Computed values

DFT (PBEsol) run on rhombohedral MgZn3S3Se (space group R3m, rhombohedral), point defect Cu_Zn (next to 4 S), 1/12 substitution finished: energy of substitution = 1.7 eV
rev-vdW-DF2 run on rhombohedral RuCuAl4 (space group R-3m, rhombohedral), neutral point defect Al_Ru, 24-atom supercell, elemental reference states (remark: doubtful: it includes the strain energy of another functional's geometry) finished: energy of formation = 1.4 eV
DFT (r2SCAN) run on orthorhombic AgCu2Sn(001) surface (space group Cmcm, orthorhombic), thickness t = 8.8 Å finished: near-Fermi-level density of states (DOS, window half-width ≈ 0.2 eV) = 0.283 states/eV per atom
DFT (PBE) run on alpha-Pt2Si, point defect In_Si, 1/8 substitution finished: near-Fermi-level density of states (DOS, window half-width ≈ 0.4 eV) = 0.294 states/eV per atom
MACE-MPA-0+D3(BJ) (machine-learned potential) run on InS (space group P63/mmc), sheet, 2 layers finished: cleavage energy E_cl = 0.3 J m⁻²
SevenNet-0 (machine-learned potential) run on tetragonal NiZn finished: volume = 12 Å³/atom; vs experiment: volume = 12.19 Å³/atom (diffraction)
DFT (PBE) run on trigonal TaMoSSe3 (space group P3m1, trigonal), ε_biaxial = +1%, strain plane (0001) (remark: doubtful) finished: near-Fermi-level density of states (DOS, window half-width ≈ 0.4 eV) = 0.375 states/eV per atom
DFT (PBE) run on monoclinic Zn2Al5 (space group C2/m, monoclinic), point defect Ga_Zn, +1.5% (001) biaxial strain ({311} of the parent cubic lattice), 1 out of 10 replaced finished: near-Fermi-level density of states (DOS, window half-width ≈ 0.4 eV) = 0.371 states/eV per atom
hybrid DFT (HSE06) run on CrCl3, two-dimensional crystal finished: calculated E_g = 3.7 eV
LDA (VWN) run on TiS2 (space group P-3m1), sheet, 1 layer (remark: doubtful) finished: near-Fermi-level density of states (DOS, window half-width ≈ 0.2 eV) = 0.174 states/eV per atom
DFT-LDA run on half-Heusler TiPtGe (space group F-43m, cubic) finished: calculated width of the largest electronic gap close to E_F = 0.829 eV, calculated occupied-unoccupied gap = 0.829 eV
DFT (r2SCAN) run on zinc-blende AlP(110) surface, thickness t = 5.8 Å (remark: doubtful: it includes the strain energy of another functional's geometry) finished: surface energy per unit area = 1.1 J m⁻²